First-principles data

Zn4Se3S (R3m) | QSGW with the vertex | band gap by QSGW with the vertex: 3.13 eV | least direct gap by QSGW with the vertex: 3.13 eV
LaWN3 (R3c) | QSGW with the vertex | band gap by QSGW with the vertex: 2.01 eV | least direct gap by QSGW with the vertex: 2.20 eV [measured: band gap 1.2 eV (powder), smallest direct gap 2.2 eV (powder)]
tetragonal Ag2ZnGeTe4 (I-4) | QSGW with the vertex | band gap by QSGW with the vertex: 1.13 eV | least direct gap by QSGW with the vertex: 1.13 eV
SrBi2O4 (C2/m) | QSGW with the vertex | band gap by QSGW with the vertex: 4.87 eV | least direct gap by QSGW with the vertex: 4.97 eV
SiSe (Cmc21) | QSGW with the vertex | band gap by QSGW with the vertex: 1.50 eV | least direct gap by QSGW with the vertex: 1.59 eV
Cu2SiTe3 (Cc) | QSGW with the vertex | band gap by QSGW with the vertex: 0.99 eV | least direct gap by QSGW with the vertex: 1.07 eV
argutite (GeO2) | QSGW with the vertex | band gap by QSGW with the vertex: 5.00 eV | least direct gap by QSGW with the vertex: 5.00 eV [measured: optical gap 5.35 eV (rutile, direct-allowed transition), band gap 4.68 eV (rutile, 10 K, optical absorption)]
rhombohedral CdAlSbTe (R3m) | QSGW with the vertex | band gap by QSGW with the vertex: 2.04 eV | least direct gap by QSGW with the vertex: 2.04 eV
beta-PbO (Pbcm) | QSGW with the vertex | band gap by QSGW with the vertex: 3.72 eV | least direct gap by QSGW with the vertex: 3.97 eV [measured: band gap 2.7 eV (orthorhombic, indirect); PbO (P4/nmm): smallest direct gap 2.84 eV (300 K, optical absorption)]
AgHg2GaSe4 (I-42m) | QSGW with the vertex | band gap by QSGW with the vertex: 0.76 eV | least direct gap by QSGW with the vertex: 0.76 eV
tetragonal BaHCl (P4/nmm) | QSGW with the vertex | band gap by QSGW with the vertex: 5.86 eV | least direct gap by QSGW with the vertex: 5.86 eV
tetragonal HgCdTe2 (P-4m2) | QSGW with the vertex | band gap by QSGW with the vertex: 0.91 eV | least direct gap by QSGW with the vertex: 0.91 eV
tetragonal Sn2GeSi (I-42d) | QSGW with the vertex | band gap by QSGW with the vertex: 0.59 eV | least direct gap by QSGW with the vertex: 0.59 eV
orthorhombic K2AuBi (Cmcm) | QSGW with the vertex | band gap by QSGW with the vertex: 1.98 eV | least direct gap by QSGW with the vertex: 2.08 eV
trigonal SrBi2O6 (P-31m) | QSGW with the vertex | band gap by QSGW with the vertex: 3.72 eV | least direct gap by QSGW with the vertex: 3.88 eV [measured: optical gap 2.0 eV (diffuse reflectance)]
CsZn4P3 (P4/mmm) | QSGW with the vertex | band gap by QSGW with the vertex: 1.20 eV | least direct gap by QSGW with the vertex: 1.20 eV
Cd4BeTe5 (I-4) | QSGW with the vertex | band gap by QSGW with the vertex: 2.37 eV | least direct gap by QSGW with the vertex: 2.37 eV
PbGeS2 (Pmc21) | QSGW with the vertex | band gap by QSGW with the vertex: 1.87 eV | least direct gap by QSGW with the vertex: 2.03 eV
rhombohedral ZnAlSbTe (R3m) | QSGW with the vertex | band gap by QSGW with the vertex: 2.40 eV | least direct gap by QSGW with the vertex: 2.40 eV
orthorhombic CaCd2Se2S (Cmc21) | QSGW with the vertex | band gap by QSGW with the vertex: 3.33 eV | least direct gap by QSGW with the vertex: 3.33 eV
KMgBi (P4/nmm) | QSGW with the vertex | band gap by QSGW with the vertex: 1.32 eV | least direct gap by QSGW with the vertex: 1.32 eV [measured: band gap 0.02 eV (single crystal, 5.2 K, scanning tunnelling spectroscopy)]
orthorhombic InSbS3 (Pnma) | QSGW with the vertex | band gap by QSGW with the vertex: 2.44 eV | least direct gap by QSGW with the vertex: 2.59 eV
trigonal HgAs2 (P-3m1) | QSGW with the vertex | band gap by QSGW with the vertex: 0.86 eV | least direct gap by QSGW with the vertex: 1.62 eV
chalcopyrite BeSnP2 | QSGW with the vertex | band gap by QSGW with the vertex: 1.89 eV | least direct gap by QSGW with the vertex: 1.98 eV
orthorhombic MgCd2S3 (Cmc21) | QSGW with the vertex | band gap by QSGW with the vertex: 3.73 eV | least direct gap by QSGW with the vertex: 3.73 eV
NaLi2LaBi2 (P-3m1) | QSGW with the vertex | band gap by QSGW with the vertex: 0.47 eV | least direct gap by QSGW with the vertex: 1.30 eV
cubic Ti6Al2O (Fm-3m) | QSGW with the vertex | band gap by QSGW with the vertex: 0.00 eV
Ca2Sn2O5Cl2 (I4/mmm) | QSGW with the vertex | band gap by QSGW with the vertex: 5.17 eV | least direct gap by QSGW with the vertex: 5.73 eV
anorpiment (As2S3) (P-1) | QSGW with the vertex | band gap by QSGW with the vertex: 3.11 eV | least direct gap by QSGW with the vertex: 3.36 eV [measured: As2S3 (monoclinic, P21/c): band gap 2.5 eV; As2S3 (phase not stated): smallest direct gap 2.9 eV (single crystal, 10 K, strong direct-transition edge, optical absorption)]
tetragonal Sr2CaZr3O9 (P4/mmm) | QSGW with the vertex | band gap by QSGW with the vertex: 6.67 eV | least direct gap by QSGW with the vertex: 7.15 eV
rhombohedral ZnScGaO4 (R3m) | QSGW with the vertex | band gap by QSGW with the vertex: 5.57 eV | least direct gap by QSGW with the vertex: 5.57 eV
monoclinic LiAsSe2 (Cc) | QSGW with the vertex | band gap by QSGW with the vertex: 1.57 eV | least direct gap by QSGW with the vertex: 1.64 eV [measured: band gap 1.11 eV (powder), optical gap 1.06 eV (at an unstated temperature)]